Simulation summary

TaNbCu₃Al₃ (P4mm), +1.5% (001) biaxial strain
functional: r2SCAN meta-GGA
unit cell dimension a: 3.903 Å
length of lattice vector c: 7.787 Å
D_calc: 7.637 g/cm3
mean nearest-neighbour (NN) spacing: 2.642 Å
smallest first-neighbour distance of copper: 2.563 Å
longest center-to-vertex distance in the Cu coordination polyhedron: 2.902 Å

In₂Ga₃As₂Sb₃ (R3m)
functional: GAM
remark: without LO-TO splitting
highest optical phonon frequency at Γ: 222 cm-1

ZrTi₃ (Cmcm)
functional: GGA-PBEsol
formation energy per atom: 0.05 eV per atom

BaSbO₃ (R-3)
functional: HSE06 hybrid DFT
theoretical E_gap: 1.65 eV
lab value: BaSbO3 (breathing-distorted cubic perovskite, Fm-3m): smallest direct gap 2.54 eV (powder, 300 K, diffuse reflectance spectroscopy)

AgGeSeS2 (C2/m), +3% biaxial strain in the (001) plane, other dimensions held
functional: HSE12s
N(E) within ~0.2 eV of EF: 0.559 states/eV per atom

AgMg₂GaS₄ (I-42m)
functional: HSE06 hybrid DFT
theoretical E_gap: 3.29 eV

VNbO₄ (Cmm2)
functional: SCAN
magnetic moment per atom: 0.33 Bohr magnetons per atom

Sc₅C₃N (P6₃mc)
functional: r2SCAN meta-GGA
unit cell dimension a: 3.740 Å
length of lattice vector c: 23.13 Å
D_calc: 3.257 g/cm3
mean nearest-neighbour (NN) spacing: 2.137 Å
smallest first-neighbour distance of scandium: 2.058 Å
longest center-to-vertex distance in the Sc coordination polyhedron: 2.324 Å